Computed values

Compound, Space group, Case, measured, Functional, Result
monoclinic IrNi7GeSi7, Pm, "Mn_Ni center (site 3 of 7), 14.3% Mn doping", -, DFT (r2SCAN), density of states within about 0.4 eV of the Fermi level 0.271 states/eV per atom
trigonal HfZr7S4, P-3m1, middle pair, -, hybrid DFT (HSE06), density of states within about 0.4 eV of the Fermi level 0.346 states/eV per atom
trigonal La7YCo3, P3, "Va_Co (q = 0) center, 33 atoms per supercell", -, mBEEF, density of states within about 0.4 eV of the Fermi level 1.160 states/eV per atom
tetragonal ScNbSi, I4/mmm, "Va_Nb (q = 0) center, 30 atoms per supercell", -, DFT (PBEsol), density of states within about 0.4 eV of the Fermi level 0.861 states/eV per atom
cubic CuNi5Se8, F-43m, "Sn_Ni center (4-fold site), 20% Sn doping", -, BEEF-vdW, density of states within about 0.4 eV of the Fermi level 0.633 states/eV per atom
D0c Pt3Al, -, "Pd_Al center, 12.5% Pd doping", -, hybrid DFT (HSE06), density of states within about 0.4 eV of the Fermi level 0.570 states/eV per atom
monoclinic Sc2FeSi2, C2/m, -, -, vdW-DF2, density of states within about 0.4 eV of the Fermi level 0.697 states/eV per atom
orthorhombic Ta2Nb10Sn3As, Pmmm, "Sb_Sn center (next to 12 Nb), 1 in every 6 substituted", -, DFT (PBEsol), density of states within about 0.4 eV of the Fermi level 0.948 states/eV per atom
Ca2Ru3CoB4, P-4m2, "Cu substituting for Ru (site 3 of 3), 1 in 12", -, hybrid DFT (HSE06), density of states within about 0.4 eV of the Fermi level 0.307 states/eV per atom
monoclinic TaW4N5, Cm, "O_i (q = 0) center, 30 atoms per supercell", -, DFT (PBEsol), density of states within about 0.4 eV of the Fermi level 0.395 states/eV per atom
rhombohedral PtAu, R-3m, -, -, DFT (LDA), density of states within about 0.4 eV of the Fermi level 0.695 states/eV per atom
orthorhombic Sr4Cu3Ga, Pmm2, "Va_Sr (q = 0) center (next to 7 Cu and 6 Sr), 32 atoms per supercell", -, hybrid DFT (HSE06), density of states within about 0.4 eV of the Fermi level 0.556 states/eV per atom
rhombohedral Ba4Ag2Ga, R-3m, -, -, OFR2, density of states within about 0.4 eV of the Fermi level 0.808 states/eV per atom
C38-type MnAlGe, -, -, "ordered moment 1.4 μB (powder, for Mn, neutron diffraction)", DFT (LDA), density of states within about 0.4 eV of the Fermi level 0.638 states/eV per atom; spin polarisation near the Fermi level -45.72 %; largest spin moment on one atom 1.520 μB
cubic Au12Ge, Im-3, "Cu_Au center, 1 in every 24 substituted", -, DFT (PBEsol), density of states within about 0.4 eV of the Fermi level 0.355 states/eV per atom
tetragonal VNi2Al, P4/mmm, "neutral vanadium on the nickel site, 32 atoms per supercell", -, DFT (LDA), density of states within about 0.4 eV of the Fermi level 0.876 states/eV per atom